Within r2SCAN+D4, wurtzite AlSb (P63mc, #186) is found to have a volume of 29.1 Å³ per atom. When AlSb (F-43m) is measured, the volume is 28.86 Å³/atom (diffraction).
ZrCu2S3 (C2/c, #15) was studied in DFT (r2SCAN), where its magnetic moment equals 0.00 μB per atom.
Within DFT (r2SCAN), ceria (CeO2) (Fm-3m) is found to have a hole self-trapping energy of 0.08 eV and a depth of the self-trapped hole's level of 0.76 eV.
Within DFT (PBE), a (0001)-oriented Th2KSi6 surface (P6/mmm, #191) is found to have a surface energy of 0.41 J/m².
Within DFT (r2SCAN), AlCaSi (P63/mmc, #194) is found to have a volume of 22.1 Å³ per atom.
Within DFT (r2SCAN), VTa2B6 (P6/mmm, #191) (remark: the magnetic order is undecided) is found to have a magnetic moment of 0.14 μB per atom.
1.4 µm of Al3GaAs3P, doped to 1e15 cm⁻³ was studied in VASP (PBE) (remark: an upper limit), where its log10 of the tunnelling current at breakdown equals -20 A/cm².
Na3BO3 (P63/m, #176) was studied in DFT (r2SCAN), where its volume equals 12.1 Å³ per atom. Experimentally, Na3BO3 (P21/c) has a volume of 12.18 Å³/atom (diffraction).
AlScCO (P63mc, #186) was studied in DFT (r2SCAN), where its volume equals 11.6 Å³ per atom. When AlScCO (R-3m) is measured, the volume is 11.55 Å³/atom (293 K, diffraction).
Within our DFT code (LDA, charged gate), H|Si1Ge1|Br at −2.8% strain with 12×10¹² electrons per cm² is found to have a Stark shift of the gap of -73 meV and a capacitance-equivalent thickness of 1.62 nm.
IrYSb (Pnma, #62) was studied in DFT (r2SCAN), where its density equals 10.51 g/cm³, its energy above competing phases equals -19 meV/atom, its cohesive energy equals 5.61 eV/atom and its states at Fermi level equals 0.43 per eV per atom.
ZrCu2GeS4 (Pm, #6) was studied in DFT (r2SCAN), where its volume equals 18.6 Å³ per atom.
Within VASP (PBE, rigid bands), H|Si4|CN at +1.5% strain with 16×10¹² holes per cm² is found to have a Stark shift of the gap of -54 meV and a capacitance-equivalent thickness of 1.80 nm.
Within DFT (r2SCAN), Ba(BrO3)Br (R3m) is found to have a formation energy of -0.92 eV per atom.
SnSe with a SnS content of 35% and sodium doping of 10^19.86 cm⁻³, for a growth temperature of 480 °C and an anion share of 1 was studied in VASP (PBEsol with hybrid band edges), where its log10 of the holes per cm³ equals 19.86, its log10 of the compensating charge per cm³ equals 15.1, its log10 of the solubility per cm³ equals 20.07 and its supersaturation equals -0.0777 eV.
Within DFT (r2SCAN), UCo (Pm-3m) is found to have a formation energy of 0.15 eV per atom.
Within DFT (r2SCAN), K2HgSe2O6 (R-3m, #166) is found to have a formation energy of -1.21 eV per atom.
Within r2SCAN+rVV10, a (112)-oriented ordered ZrTa0.5Nb0.5 surface (Immm, #71) is found to have a work function of 4.26 eV.
Within DFT (r2SCAN), IrOsHoP2 (P4/nmm, #129) is found to have a density of 12.71 g/cm³, an energy above competing phases of 29 meV/atom and a states at Fermi level of 0.27 per eV per atom.
Within hybrid DFT (HSE06), scheelite WSrO4 (I41/a, #88) is found to have a theoretical band gap of 6.05 eV.
a (10-10)-oriented MgLiI3 surface (P-31m, #162) was studied in r2SCAN+rVV10 (remark: perhaps lowered by a distortion), where its surface energy equals 0.08 J/m².
Within DFT (r2SCAN), scheelite-type ZrGeO4 is found to have a depth of the self-trapped hole's level of 1.47 eV and a hole self-trapping energy of 0.47 eV.
Al2YLaO6 (P21/c, #14) was studied in DD-r2SCANH with spin-orbit coupling, where its excess of the least direct gap over the band gap by DD-r2SCANH equals 0.00 eV.
Within DFT (PBE), Pt7Mg (Fm-3m, #225) is found to have a volume of 15.6 Å³ per atom.